Simulation summary

2H-gallium(III) phosphide
functional: optB88-vdW
average volume per atom: 21.1 Å3/atom
measured: GaP (F-43m): volume 20.24 Å³/atom (diffraction)

AgCuGa₂Te₃S (Cm)
functional: HISS
average volume per atom: 26.3 Å3/atom